Calculated properties

Within TASK, orthorhombic CaHfO3 in Pnma is found to have a calculated widest gap near the Fermi level of 5.897 eV and a calculated gap between filled and empty levels of 5.897 eV. Cs2HgI4 in P21 was studied in r2SCAN, where its calculated widest gap near the Fermi level equals 2.381 eV and its calculated gap between filled and empty levels equals 2.381 eV. Within GW (G0W0 from r²SCAN), Te substituting for S (site 1 of 4) in orthorhombic Hg3Zn3S4Se2 in Pmm2 (1 of 8 replaced) is found to have a calculated widest gap near the Fermi level of 0.854 eV and a calculated gap between filled and empty levels of 0.854 eV. A neutral H vacancy in rhombohedral Li4RuH6 in R-3c (calculated in a cell of 44 atoms) was studied in r2SCAN, where its calculated widest gap near the Fermi level equals 1.150 eV and its calculated gap between filled and empty levels equals 1.150 eV. Within SOGGA11-X, the neutral F self-interstitial in monoclinic Cs2OsO2F4 in C2/m (calculated in a cell of 36 atoms) (remark: doubtful) is found to have a calculated widest gap near the Fermi level of 2.185 eV. Experimentally, undoped TiS3 (P21/m) has an optical gap of 1.0 eV (rounded literature value). Ir substituting for Ti in monoclinic TiS3 in P2_1/m (1 of 8 replaced) was studied in rVV10, where its calculated widest gap near the Fermi level equals 0.410 eV and its calculated gap between filled and empty levels equals 0.000 eV. Within LDA, rhombohedral Ti2Ni2GeSi in R3m is found to have a calculated widest gap near the Fermi level of 0.734 eV and a calculated gap between filled and empty levels of 0.734 eV. Neutral Ar in an interstitial position in orthorhombic PtCuPS2 in Cmc2_1 (calculated in a cell of 30 atoms) was studied in HSE06, where its calculated widest gap near the Fermi level equals 0.845 eV and its calculated gap between filled and empty levels equals 0.845 eV. Within r²SCAN+D3(BJ), Cl substituting for Te (site 2 of 2) in rhombohedral In4Te2SeS in R3m (1 of 8 replaced) (remark: doubtful) is found to have a calculated widest gap near the Fermi level of 0.553 eV. Within LDA, rhombohedral BiInF6 in R-3 is found to have a calculated widest gap near the Fermi level of 3.991 eV and a calculated gap between filled and empty levels of 3.991 eV. A neutral S vacancy (5-fold site) in CsPS3 in Immm (40-atom cell) was studied in HISS, where its calculated widest gap near the Fermi level equals 3.196 eV and its calculated gap between filled and empty levels equals 3.196 eV. Within LDA, Sn substituting for As (site 2 of 2) in orthorhombic ordered AlP0.5As0.5 in C222 (1 of 18 replaced) (remark: doubtful) is found to have a calculated widest gap near the Fermi level of 0.816 eV.